First-principles data

BrPTi (P3m1), 2D sheet, 1L / r2SCAN+D3(BJ)-ATM / ΔHf -1.0 eV/atom
GeMg3N3P3Si2 (P31m) / optB88-vdW / electron band mass 0.43 m_e
RuO2, (100) film, about 9 Å thick, with S for the outermost O / GGA-PBEsol / theoretical energy gap 0.0 eV
PtS2SnTe2, 2D sheet / GGA-PBEsol / workfunction 4.5 eV
ilmenite CdSnO3 (R-3), (11-20) surface, 8.2 Å film / GGA-PBE (remark: doubtful: it includes the strain energy of another functional's geometry) / surface energy 1.0 J/m^2
stishovite (SiO2) (P42/mnm), (110) surface, 14.8 Å film / DFT-LDA / E_vac − E_CBM 4.3 eV; vs experiment: SiO2 (phase not stated): electron affinity = 0.9 eV
AlAsInP (Cm) / GGA-PBEsol / cell volume per atom 24 A^3/atom
B2NP (R3m) / HSE03 / theoretical energy gap 0.8 eV
1T-stannic selenide (P-3m1), 2D sheet, 2L / r2SCAN+D3(BJ) / cleaving energy 0.3 J/m^2
gamma-CuTi-type AgZr / rev-vdW-DF2 (remark: doubtful: it includes the strain energy of another functional's geometry) / ΔHf -0.1 eV/atom
As2B5N3 (R3m), substitutional tin impurity at the arsenic site (site 2 of 2), doped with 25% tin / GGA-PBEsol / near-Fermi-level density of states (DOS, window half-width ≈ 0.4 eV) 0.118 states/eV per atom
diantimony tritelluride (Sb2Te3) (R-3m), 2D sheet, 3L / r²SCAN / theoretical minimum direct band gap 0.311 eV
tetrapalladium sulfide (Pd4S) (P-421c) / r²SCAN / cell volume per atom 15 A^3/atom
3C-carborundum(110) slab, 6.1 Å slab, dangling bonds saturated with H / DFT-LDA / distance between the slab's top and bottom atomic planes, not counting H 4.580 Å / d_min (non-H atoms only) 1.859 Å
AlInPSb(11-20) slab (P3m1), 6.4 Å thick film / GGA-PBEsol / surface energy 0.6 J/m^2
HfLaNaO6Zr (Cm) / SevenNet-0 (machine-learned potential) / highest Γ-point phonon frequency of the simulation cell 762.8 cm⁻¹ / enthalpy of mixing ΔH_mix from the Imm2 end members NaLaZr2O6 and NaLaHf2O6 -0.397 meV atom⁻¹
MgO6Zn5 (Cm) / GGA-PBEsol / length of lattice vector a 11.80 Å / lattice constant b 3.244 Å / cell parameter along the c axis 7.639 Å
Ge2N4Sn (Imma), substitutional carbon impurity at the nitrogen site (next to 3 Ge and 1 Sn), doped with 6.25% carbon / GGA-PBEsol / total spin magnetic moment of the cell 1 μB / maximum site-projected spin moment 0.244 μB
antifluorite dilithium telluride(111) slab, 11.3 Å thick film / GGA-PBEsol / surface energy 0.3 J/m^2
zinc-blende ZnS (F-43m), substitutional nitrogen impurity at the sulfur site, 1/16 substitution / PBE+D3 (remark: doubtful: it includes the strain energy of another functional's geometry) / substitution energy 3.2 eV
MoNb(100) slab (Cmmm), 11.3 Å thick film / GGA-PBEsol / near-Fermi-level density of states (DOS, window half-width ≈ 0.2 eV) 1.276 states/eV per atom
C6PbSi5 (Cm), substitutional germanium impurity at the silicon site (site 3 of 5), 1/10 substitution / GGA-PBEsol / length of lattice vector a 16.65 Å / lattice constant b 3.191 Å / cell parameter along the c axis 5.544 Å / average distance from the dopant site to its 4 nearest neighbors 2.005 Å / per-atom volume change ΔV/V0 1.044 %
MoSSe (P-6m2) / HSE / theoretical widest gap in the density of states around EF 1.174 eV / theoretical energy separation between the highest filled and lowest empty states 1.174 eV; vs experiment: MoSSe (P3m1): band gap = 1.96 eV (film, 1 layer, 13 K, scanning tunnelling spectroscopy)
Al2In2P3Sb (Amm2) / PET-OMAD-S (machine-learned potential) / cell volume per atom 25 A^3/atom
bridgmanite (magnesium metasilicate) (Pnma), neutral silicon vacancy defect, calculated in a cell of 40 atoms / GGA-PBEsol / total spin magnetic moment of the cell 4.001 μB / maximum site-projected spin moment 0.395 μB
thortveitite-type indium digermanate (C2/m), substitutional hydrogen impurity at the oxygen site (site 3 of 3), 1/21 substitution / r²SCAN / theoretical widest gap in the density of states around EF 2.899 eV / theoretical energy separation between the highest filled and lowest empty states 0.000 eV; vs experiment: undoped In2Ge2O7 (C2/m): band gap = 4.43 eV
hafnium(IV) oxide (HfO2) (Pca21), (100) surface plane, 5.2 Å thick film / GGA-PBEsol / theoretical energy gap 4.1 eV; vs experiment: bulk HfO2 (amorphous): band gap = 5.7 eV (electron energy loss spectroscopy)
Al2AsP (Cm) / HSE / theoretical energy gap 2.1 eV
zircon-type yttrium orthoarsenate(110) slab (I41/amd), 10.0 Å thick film / MS2 / ionization energy 7.8 eV
Al2NP (R3m), substitutional silicon impurity at the aluminum site (4-fold site), 1/26 substitution / GGA-PBE (remark: doubtful) / substitution energy 0.2 eV
HfN2Zr (P-3m1), neutral hafnium vacancy defect, 32-atom supercell, referenced to the pure elements / vdW-DF-C09 (remark: doubtful: it includes the strain energy of another functional's geometry) / energy of formation 4.7 eV
CdZn2S3 (P3m1), neutral Cd vacancy, 24-atom cell / r²SCAN (remark: doubtful: the moment doesn't fit the electron count, so bands are partly filled on this k-mesh) / total spin magnetic moment of the cell 0.774 μB / maximum site-projected spin moment 0.123 μB